Computed values

Within the Boltzmann equation for a metal (r2SCAN, scaled by Ziman's formula, with PBEsol's spin-orbit correction), antiperovskite La3PbC is found to have a phonon-limited resistivity at 77 K from the Ziman formula (r2SCAN, including any spin-orbit correction) of 18.07 uOhm cm. C14 Laves phase KNa2 was studied in r2SCAN meta-GGA, where its mean atomic volume equals 49.4 A^3/atom. In the lab, it shows a volume of 49.76 Å³/atom (diffraction). Within AMSET (on r2SCAN's bands), monoclinic silicon diselenide (SiSe2) [P21/c, no. 14] (wavelength: 280, thickness: 2000, diameter: 50, bias: 3, gap: HSE06, bands: semilocal) is found to have a photodiode electron mobility μn of 50.6 cm²/Vs and a mobility μp of holes in the photodiode material of 11.0 cm²/Vs. Within r2SCAN meta-GGA, hexagonal ScHf [P-6m2, no. 187] is found to have a bulk modulus B of 82 GPa. tetragonal ordered In0.5Ga0.5Bi [I-42d, no. 122] was studied in r2SCAN+rVV10, where its mean atomic volume equals 34.5 A^3/atom. LiNbO3-type nickel titanate was studied in r2SCAN+U, where its Λ50 (r2SCAN+U phonon BTE, 300 K) equals 42.6 nm and its 4-phonon to total scattering rate ratio τ_4ph⁻¹/τ_tot⁻¹ for heat-carrying modes (phonon BTE, r2SCAN+U, 300 K) equals 4.0 %. carlfriesite (CaTe3O8) was studied in HSE06 hybrid DFT, where its calculated smallest direct gap equals 3.73 eV and its calculated Eg (with SOC) equals 3.59 eV. Within r2SCAN+rVV10, rhombohedral InSbTe2 [R-3m, no. 166] is found to have a bulk modulus B of 40 GPa. Within r2SCAN meta-GGA, a (110) slab of cubic yttrium gallium garnet (Y3Ga5O12) [Ia-3d, no. 230] is found to have a surface formation energy of 2.07 J m-2. Within r2SCAN+rVV10, HfIr2 [I41/amd] is found to have an elastic shear modulus of 132 GPa and a Young's modulus of 341 GPa. LT-TiPtGe was studied in Boltzmann equation in r2SCAN, where its Wigner coherence term as a fraction of the total lattice thermal conductivity at 300 K (r2SCAN, Boltzmann transport) equals 0.87 %, its max/min LTC anisotropy at 300 K (DFT-r2SCAN + BTE) equals 1.00, its 300 K lattice thermal conductivity (LTC) in the lowest-κ direction from r2SCAN Boltzmann transport calculations equals 27.06 W m⁻¹ K⁻¹, its average frequency-normalised phonon linewidth at 300 K (Boltzmann transport, r2SCAN) equals 0.40 % and its isotropic average of the lattice thermal conductivity tensor at 300 K (Boltzmann transport, r2SCAN meta-GGA) equals 27.06 W m⁻¹ K⁻¹. Within r2SCAN meta-GGA, tetragonal Mn2ScO6 [P42/mnm, no. 136] is found to have a magnetic moment of 0.11 Bohr magnetons per atom. Within r2SCANh, orthorhombic LiZnAsO4·H2O [Pna21, no. 33] is found to have a magnetic moment of 0.00 Bohr magnetons per atom. Within r2SCAN+DMFT at 600 K with a fixed double counting, tetragonal SrDy3Mn4Si4 [P4mm, no. 99] is found to have a relative change in resistivity for a tenfold reduction in the assumed scattering rate of 3 %, a DMFT power factor in the paramagnetic state at 600 K of 0.1 μW/(cm K²) and a κel (DMFT, PM phase, T = 600 K) of 5.4 W m⁻¹ K⁻¹. Mg2Al2S5 [P-3m1] was studied in r2SCAN+rVV10, where its cutoff MFP giving half of the total lattice thermal conductivity at 300 K by the BTE with the r2SCAN meta-GGA equals 29.6 nm and its Γ_4ph/Γ_total of heat-carrying phonons at 300 K (r2SCAN, BTE) equals 6.3 %. rhombohedral strontium subnitride (Sr2N) [R-3m, no. 166] was studied in r2SCAN, from the Fermi surface, where its direction-averaged plasma frequency equals 2.61 eV. Within r2SCAN meta-GGA, tetragonal PtTl2 [I4/mcm, no. 140] is found to have a magnetic moment of 0.00 Bohr magnetons per atom. The (301) surface of PtSnO4 [I41md] was studied in r2SCAN meta-GGA (remark: may be polar), where its surface formation energy equals 1.84 J m-2. monoclinic YRe2SiC [C2/m, no. 12] was studied in r2SCAN meta-GGA, where its magnetic moment equals 0.00 Bohr magnetons per atom. Within r2SCAN+rVV10, monoclinic ordered KTe0.5Se1.5 [P21/c, no. 14] is found to have a mean atomic volume of 34.5 A^3/atom. Within DFT (PBEsol), cubic niobium-tin is found to have an elastic shear modulus of 36 GPa and a Young's modulus of 102 GPa. Experimentally, it has a Young's modulus of 130 GPa (A15, polycrystal, 300 K, reacted layer, about 1-2 at.% Cu, slightly Sn-poor, vibrating reed). orthorhombic CaNbO3 was studied in r2SCAN meta-GGA, where its formation energy equals -3.06 eV per atom. Within Boltzmann equation in r2SCAN, with Mg's mass set to 63.3, orthorhombic Mg3Se2S [Cmc21, no. 36] (temperature: 300, mass of: Mg, mass: 63.3) is found to have a r2SCAN Boltzmann-transport lattice thermal conductivity κ_lat at 300 K, averaged over x, y and z, with the mass of one element artificially changed of 11.37 W m⁻¹ K⁻¹, a largest principal value of the r2SCAN BTE lattice thermal conductivity tensor at 300 K with the mass of one element artificially altered of 12.10 W m⁻¹ K⁻¹, a r2SCAN BTE phonon thermal conductivity κph in the direction of poorest heat conduction at 300 K, with one element assigned a different mass of 10.74 W m⁻¹ K⁻¹, a r2SCAN-BTE phonon thermal conductivity anisotropy factor (highest/lowest direction) at 300 K after changing the atomic mass of one element of 1.13, a mean phonon thermal conductivity of the isotopically pure crystal at 300 K from the Boltzmann transport equation in r2SCAN, with the mass of one element altered of 11.93 W m⁻¹ K⁻¹ and a r²SCAN BTE mode-averaged phonon linewidth normalized by frequency at 300 K with mass substitution on one element of 0.95 %. Within r2SCAN meta-GGA, a (100) slab of orthorhombic NbWNi6 [Pmm2, no. 25] (spin polarisation off) is found to have a surface formation energy of 2.52 J m-2. tetragonal CePdGa6 [P4/mmm, no. 123] was studied in r2SCAN meta-GGA, where its formation energy equals -0.55 eV per atom. orthorhombic iron monoboride (FeB) [Cmcm, no. 63] was studied in r2SCAN meta-GGA, where its elastic shear modulus equals 179 GPa and its Young's modulus equals 436 GPa. As measured, FeB (Pnma) has a Young's modulus of 343 GPa (298 K). A (211) slab of chalcopyrite ZnGeSb2 [I-42d, no. 122] was studied in DFT (PBEsol), where its surface formation energy equals 0.60 J m-2. tetragonal Ga4SnSb2Te [I-42m, no. 121] was studied in Boltzmann equation in r2SCAN+rVV10, where its Wigner coherence term as a fraction of the total lattice thermal conductivity at 300 K (r2SCAN, Boltzmann transport) equals 1.05 %, its max/min LTC anisotropy at 300 K (DFT-r2SCAN + BTE) equals 1.11, its 300 K lattice thermal conductivity (LTC) in the lowest-κ direction from r2SCAN Boltzmann transport calculations equals 13.29 W m⁻¹ K⁻¹, its average frequency-normalised phonon linewidth at 300 K (Boltzmann transport, r2SCAN) equals 0.75 % and its isotropic average of the lattice thermal conductivity tensor at 300 K (Boltzmann transport, r2SCAN meta-GGA) equals 14.30 W m⁻¹ K⁻¹. Within HSE06 hybrid DFT, triclinic PdCrF6 [P-1, no. 2] (remark: without scattering by spins) is found to have a BTE-calculated a-axis lattice thermal conductivity κL at T = 300 K at the HSE06 level of 9.17 W m⁻¹ K⁻¹, a HSE06-BTE κl ∥ b at 300 K of 7.47 W m⁻¹ K⁻¹, a lattice thermal conductivity along the c axis at 300 K (BTE, HSE06) of 11.09 W m⁻¹ K⁻¹, a HSE06-BTE average κ_lat at 300 K with no isotope scattering of 9.41 W m⁻¹ K⁻¹ and a largest principal value of the lattice thermal conductivity tensor at 300 K (HSE06, phonon BTE) of 11.86 W m⁻¹ K⁻¹. hexagonal dihafnium selenide (Hf2Se) [P63/mmc, no. 194] was studied in r2SCAN+rVV10, where its bulk modulus B equals 128 GPa. Within HSE06 hybrid DFT, orthorhombic Hg3F2 [Fdd2, no. 43] is found to have a calculated bandgap of 0.47 eV. trigonal Sc3Cu2Ga [P-3m1, no. 164] was studied in r2SCAN meta-GGA, where its degree of current spin polarization (negative when minority-spin dominated) equals 0.00 %, its minimum directional plasma frequency equals 3.75 eV, its ωp (maximum over directions) equals 4.40 eV, its ρλ product equals 11.7 10⁻¹⁶ Ω m², its minimum ρλ over the transport axes equals 10.7 10⁻¹⁶ Ω m² and its (ρλ)_max (worst axis) equals 14.4 10⁻¹⁶ Ω m².